First-principles data

Formula	Space group	Case	Functional	Remark	Result	experiment
SSe7Sn4	P3m1, trigonal	-	rev-vdW-DF2	-	calculated minimum direct energy gap 0.719 eV	-
BrIn2Sb	-	isolated sheet, in the unit cell of In2SbCl	RPBE	-	E_vac − E_VBM 4.40 eV	-
Hf3O8Zr	Pmm2, orthorhombic	-	PBEsol	-	cell volume per atom 10.9 Å^3/atom	-
NiPd	R-3m, rhombohedral	biaxial ε∥ = -0.75%, (0001) plane	PBE	-	(0001) out-of-plane strain 0.563 %	-
GeSi2N4	P21/m	+2.4% uniaxial strain along [001], other dimensions held	PBE0@PBE	-	calculated minimum direct energy gap 5.497 eV	-
GaN	P63/mmc	-	LDA	-	cell volume per atom 11.0 Å^3/atom	GaN (P63mc): volume = 11.52 Å³/atom (diffraction)
CdS2Zn	P-4m2, tetragonal	biaxial ε∥ = -1.5%, (001) plane	mBJ	-	calculated Eg 2.91 eV	-
CrFeGeSi	P2_1, monoclinic	+1% (100) biaxial strain, out-of-plane dimension fixed	MACE-MPA-0 (machine-learned potential)	-	strain energy per atom 2.292 meV atom⁻¹; average in-plane stress (tensile positive) 2.886 GPa	-
rutile TiO2	P42/mnm	+2% uniaxial strain along [100]	CHGNet 0.3.0 (machine-learned potential)	-	cell volume per atom 10.7 Å^3/atom	unstrained TiO2 (P42/mnm): volume = 10.39 Å³/atom (300 K, diffraction)
MoN	F-43m	-	optB88-vdW	doubtful: it includes the strain energy of another functional's geometry	relative total energy (P63mc phase taken as zero) 368.5 meV atom⁻¹	-
cubic strontium difluoride	Fm-3m, cubic	biaxial ε∥ = +1.6%, (110) plane	PBE	-	me* 0.52 mₑ	-
β-trisilicon tetranitride	-	biaxial ε∥ = -1.2%, (0001) plane	MACE-MPA-0+D3(BJ) (machine-learned potential)	-	cell volume per atom 10.2 Å^3/atom	unstrained Si3N4 (P63/m): volume = 10.39 Å³/atom (150 K, diffraction)
Cu2O6SnW	R-3, rhombohedral	-	LDA	-	me* 0.91 mₑ	-
ClCu2I	P3m1, trigonal	-	PBE0	-	calculated Eg 2.25 eV	-
A15 GeV3	Pm-3n, cubic	under uniaxial strain of +1% in the [111] direction	PET-OMAD-S (machine-learned potential)	-	strain energy per atom 0.688 meV atom⁻¹; uniaxial stress σ (positive in tension) 1.706 GPa	-
Co3PdSi2	P-3m1, trigonal	at 3 gigapascals	PBE	-	a-axis lattice constant 3.931 Å; c-axis lattice parameter 5.170 Å; crystallographic density Dx 8.144 g/cm3; average nearest-neighbor distance 2.370 Å; mean distance between the Co site and its first-shell neighbors 2.536 Å	-
HfNbO8Ti2	Cmm2, orthorhombic	-	PBE	-	largest local magnetic moment (spin contribution) 0.288 μB	-
bismuth(III) chloride (BiCl3)	-	isolated sheet, in the unit cell of YCl3	PBE	-	average nearest-neighbor distance 2.743 Å; separation of the outermost nuclei along the surface normal 3.169 Å; average Bi-site bond length (6 nearest neighbors) 2.743 Å	-
AlAsBN	R3m, rhombohedral	-	r2SCAN	-	me* 0.35 mₑ	-
AlLa2O6Sc	P4/mcc, tetragonal	-	PBEsol	-	calculated Eg 3.27 eV	-
Ge5Si6Sn	P3m1, trigonal	-	PET-OMat-S (machine-learned potential)	-	C44 40.40 GPa	-
Na2SeO	P31m	-	MACE-MPA-0 (machine-learned potential)	-	arithmetic mean of the Voigt and Reuss shear moduli 7.70 GPa; Hill Young's modulus EH 20.34 GPa; C11 35.73 GPa; C12 7.66 GPa; C13 4.18 GPa; C33 74.07 GPa	-
TbSmFe2B8	I4/mmm	-	PBE	-	cell volume per atom 10.3 Å^3/atom	-
CdNaSb	Pnma, orthorhombic	biaxial ε∥ = +1.2%, (100) plane	r2SCAN+D3(BJ)	-	strain energy per atom 2.180 meV atom⁻¹; average in-plane stress (tensile positive) 1.081 GPa	-